Calculated properties

Compound & Symmetry & System & lab value & Method & Remark & Result \\
\hline
Al3Cu2In(110) & Fmm2, orthorhombic & 4.3 Å film & - & PBE & doubtful & density of states within about 0.2 eV of the Fermi level 0.411 states/eV per atom \\
MoRu3 & P63/mmc, hexagonal & vanadium dopant on a Mo site, 25% V & - & PW91 & - & density of states within about 0.4 eV of the Fermi level 1.035 states/eV per atom \\
Na2ClF & P4/mmm & - & - & PBE & - & lattice constant a 3.765 Å; lattice constant c 5.281 Å; density 2.228 g/cm³; mean distance to the nearest neighbour 2.640 Å; shortest distance between two atoms 2.640 Å \\
CoFeNi & I4mm, tetragonal & - & Fe0.333Co0.333Ni0.333 (alloy, Fm-3m): saturation moment per atom 1.702 μB (5 K, SQUID magnetometry) & LDA & - & net moment 1.57 μB/atom \\
FeB-type hafnium monosilicide(100) & Pnma, orthorhombic & 3.4 Å film & - & r2SCAN & - & surface energy 2.56 J/m2 \\
α-strontium disilicide & - & - & volume 23.04 Å³/atom (diffraction) & r2SCAN+D4 & - & volume 23.1 Å³/atom \\
LuO6ScY2 & P3m1, trigonal & - & - & PBE & - & calculated widest gap near the Fermi level 3.691 eV; calculated gap between filled and empty levels 3.691 eV \\
O2TeZn3 & Cmc21, orthorhombic & - & - & MACE-MPA-0 (machine-learned potential) & - & shear modulus (Hill average) 27.16 GPa; Young's modulus (Hill average) 73.43 GPa; highest zone-centre vibration of the computed cell 417.8 cm⁻¹; Poisson's ratio (Hill average) 0.352; longitudinal speed of sound in a polycrystal 4.439 km/s; transverse speed of sound in a polycrystal 2.123 km/s \\